r2SCAN gives B2 HfRu a volume per atom of 16.9 Å^3/atom. As measured, HfRu (Pm-3m) has a volume of 16.90 Å³/atom (diffraction).

GFN1-xTB (tight binding) gives zinc-blende copper(I) bromide (external pressure of 0.5 GPa) a volume per atom of 24.3 Å^3/atom. Measurements on CuBr (F-43m) at ambient pressure find a volume of 23.09 Å³/atom (diffraction).

BKS (force field) predicts that β-cristobalite SiO2 (I-42d) (-1.5% biaxial strain in the (001) plane) has a volume per atom of 16.5 Å^3/atom. Experimentally, unstrained SiO2 (P3221) has a volume of 12.56 Å³/atom (diffraction).

PBEsol predicts that MoGe (P$\bar{6}$m2) has a volume per atom of 15.5 Å^3/atom.

PBE predicts that antifluorite lithium selenide has a volume per atom of 18.1 Å^3/atom. Experiment gives it a volume of 18.05 Å³/atom (diffraction).

RPBE gives NbVMo (I4mm) a volume per atom of 16.1 Å^3/atom.

r2SCAN predicts that TiNb2Ru3 (P4/mmm) has a volume per atom of 15.3 Å^3/atom.

LDA predicts that RuCu (P-6m2) has a volume per atom of 12.3 Å^3/atom.

vdW-DF-cx gives TaMoW$_2$ (P4/mmm) a volume per atom of 16.1 Å^3/atom.

r2SCAN+D3(BJ) gives KCuTe (P4/nmm) a volume per atom of 26.2 Å^3/atom. In the lab, KCuTe (P63/mmc) shows a volume of 28.57 Å³/atom (diffraction).

PBE gives sodium (P6$_3$/mmc) a volume per atom of 38.0 Å^3/atom. When Na (P63/mmc) is measured, the volume is 37.81 Å³/atom (5 K, diffraction).

PBEsol gives TiCuAl4 (I4/mmm) a volume per atom of 18.2 Å^3/atom.

r2SCAN predicts that rock-salt YS (Fm-3m) has a volume per atom of 21.1 Å^3/atom. Experimentally, it has a volume of 20.65 Å³/atom (diffraction).

SevenNet-l3i5 (machine-learned potential) predicts that zinc-blende ZnTe (+0.8% biaxial strain parallel to (001)) has a volume per atom of 29.8 Å^3/atom. Experimentally, unstrained ZnTe (F-43m) has a volume of 28.22 Å³/atom (diffraction).

PBEsol predicts that D022 titanium trialuminide has a volume per atom of 15.6 Å^3/atom.

PBEsol predicts that WC-type molybdenum monocarbide (external pressure of 5 GPa) has a volume per atom of 10.0 Å^3/atom.

PBEsol gives Nb3Sb (Pm-3n) (at 3 GPa) a volume per atom of 17.7 Å^3/atom. When Nb3Sb (Pm-3n) at ambient pressure is measured, the volume is 18.19 Å³/atom (diffraction).

PBEsol predicts that ordered Ga$_{0.5}$Al$_{0.5}$Sb (P$\bar{4}$m2) has a volume per atom of 28.8 Å^3/atom.

PBEsol predicts that CuScO2 (R-3m) has a volume per atom of 10.5 Å^3/atom. Measurements on CuScO2 (P63/mmc) find a volume of 12.79 Å³/atom (250 K, diffraction).

GFN1-xTB (tight binding) gives silver chloride (P6$_3$mc) a volume per atom of 27.7 Å^3/atom. In experiments on AgCl (Fm-3m), the volume is 21.33 Å³/atom (diffraction).

PBEsol gives disilicon dinitride oxide (Cmc2$_1$) (external pressure of 8 GPa) a volume per atom of 11.1 Å^3/atom. As measured, Si2N2O (Cmc21) at ambient pressure has a volume of 11.76 Å³/atom (diffraction).

LDA gives rock-salt zirconium nitride (Fm$\bar{3}$m) a volume per atom of 11.6 Å^3/atom. As measured, it has a volume of 11.99 Å³/atom (diffraction).

GFN1-xTB (tight binding) gives zinc-blende aluminum arsenide (F$\bar{4}$3m) a volume per atom of 21.7 Å^3/atom. Experimentally, it has a volume of 22.67 Å³/atom (diffraction).

GFN1-xTB (tight binding) predicts that zinc-blende aluminum phosphide (F$\bar{4}$3m) (+1.2% biaxial strain parallel to (001)) has a volume per atom of 21.8 Å^3/atom.

PBEsol gives LiIO3 (P63) a volume per atom of 12.8 Å^3/atom. Experiment gives it a volume of 13.44 Å³/atom (diffraction).

PET-OMAD-S (machine-learned potential) gives NbW (Pm$\bar{3}$m) a volume per atom of 16.5 Å^3/atom.

GFN1-xTB (tight binding) predicts that CuAu-ordered GaAlAs2 (P-4m2) (-1.2% uniaxial strain along [001]) has a volume per atom of 22.7 Å^3/atom.

PBEsol gives TiSi3C4 (P3m1) a volume per atom of 11.0 Å^3/atom.

PBEsol+D3 gives Ca2AsBr (R-3m) a volume per atom of 26.5 Å^3/atom.

MACE-MPA-0 (machine-learned potential) gives purple plague (AuAl$_2$) (Fm$\bar{3}$m) a volume per atom of 18.5 Å^3/atom. When it is measured, the volume is 18.00 Å³/atom (diffraction).

PBE predicts that ordered Al$_{0.75}$In$_{0.25}$P (P$\bar{4}$3m) has a volume per atom of 22.2 Å^3/atom.

PET-OMAD-S (machine-learned potential) gives La$_2$PSe (P4/mmm) a volume per atom of 27.1 Å^3/atom.